Zr2Al (I4/mcm): calculated and measured properties

Lattice constant c
- calculated, DFT-PBEsol: 5.319 Å
- calculated, DFT-PBE: 5.378 Å
- calculated, DFT-r2SCAN: 5.408 Å
- experiment: 5.501 Å (powder, X-ray diffraction)

Lattice constant a
- calculated, DFT-r2SCAN: 6.831 Å
- calculated, DFT-PBE: 6.853 Å
- calculated, DFT-PBEsol: 6.759 Å
- experiment: 6.854 Å (powder, X-ray diffraction)